Calculated properties

tetragonal CoNb2Ta2 (space group I4/mmm, #139) by r2SCAN+rVV10 -> atomic volume 16.2 Å3/atom
monoclinic Ca5SrP3At3 (space group Cm, #8), at a pressure of 4.5 GPa by DFT (r2SCAN) -> atomic volume 28.6 Å3/atom
orthorhombic Al2SrS2Se2 (space group Cccm, #66) by DFT (PBEsol) -> atomic volume 24.5 Å3/atom
PdRh2Al3 (space group P-3m1) by DFT (r2SCAN) -> atomic volume 13.6 Å3/atom
tetragonal In2AlMg (space group I-4m2, #119), (001)-plane biaxial strain: +1.5% by MACE-MPA-0 (machine-learned potential) -> atomic volume 23.2 Å3/atom
tetragonal SnHfSc (space group P4/nmm, #129) by hybrid DFT (HSE06) -> atomic volume 23.4 Å3/atom
monoclinic C2F6S (space group P2_1/m, #11), at a pressure of 3 GPa by DFT (LDA) -> atomic volume 11.0 Å3/atom
CsHO (space group Cmc21), -1.5% biaxial strain in the (001) plane by DFT (PBEsol) -> atomic volume 17.2 Å3/atom
hexagonal dilithium peroxide (space group P-6m2, #187) by DFT (PBEsol) -> atomic volume 8.2 Å3/atom [experiment: LiO (P63/mmc): volume 8.47 Å³/atom (diffraction)]
Sr5MgSe4S2 (space group C2/m) by PET-MAD-S 1.6 (machine-learned potential) -> atomic volume 28.1 Å3/atom
SrCaAu2Zn (space group Imm2) by DFT (r2SCAN) -> atomic volume 24.5 Å3/atom
monoclinic VHfCa2N4 (space group P2/m, #10) by BEEF-vdW -> atomic volume 12.1 Å3/atom
Mg2HgO3 (space group Pmmm) by PET-OMAD-S (machine-learned potential) -> atomic volume 11.3 Å3/atom
antiperovskite Mn3InN (space group Pm-3m) by DFT (LDA) -> atomic volume 10.9 Å3/atom
monoclinic HgCd2MgS4 (space group Pm, #6), uniaxial strain ∥ [001]: +1.2% by DFT (PBEsol) -> atomic volume 24.4 Å3/atom
cubic Sc6SiGeC2 (space group Fm-3m, #225), (001)-plane biaxial strain: +0.8% by DFT (PBEsol) -> atomic volume 17.1 Å3/atom
cubic Ge3As4 (space group Fd-3m, #227) by OFR2 -> atomic volume 22.0 Å3/atom
monoclinic GaPt2Fe2 (space group C2/m, #12) by DFT (r2SCAN) -> atomic volume 14.0 Å3/atom
triclinic tungsten sulfide tetrachloride (space group P-1, #2), at a pressure of 1.5 GPa by HSE06+D3(BJ) -> atomic volume 23.0 Å3/atom [experiment: WSCl4 (P-1) at ambient pressure: volume 26.27 Å³/atom (diffraction)]
trigonal Sn2As2Te5 (space group P-3m1, #164), (0001)-plane biaxial strain: -2% by rVV10 -> atomic volume 30.8 Å3/atom
4Hb-tantalum disulphide, (11-20)-plane biaxial strain: -2.25% by rVV10 -> atomic volume 19.1 Å3/atom [experiment: unstrained TaS2 (Fmm2): volume 35.06 Å³/atom (diffraction)]
rhombohedral Al5In2N4As3 (space group R3m, #160) by hybrid DFT (HSE06) -> atomic volume 16.0 Å3/atom
orthorhombic hafnium zirconate (space group Cmmm, #65), at a pressure of 9 GPa by PET-OMAD-S (machine-learned potential) -> atomic volume 12.0 Å3/atom
tetragonal PbSn2Si (space group I-42d, #122), uniaxial strain ∥ [110]: +1% by MACE-MPA-0 (machine-learned potential) -> atomic volume 32.8 Å3/atom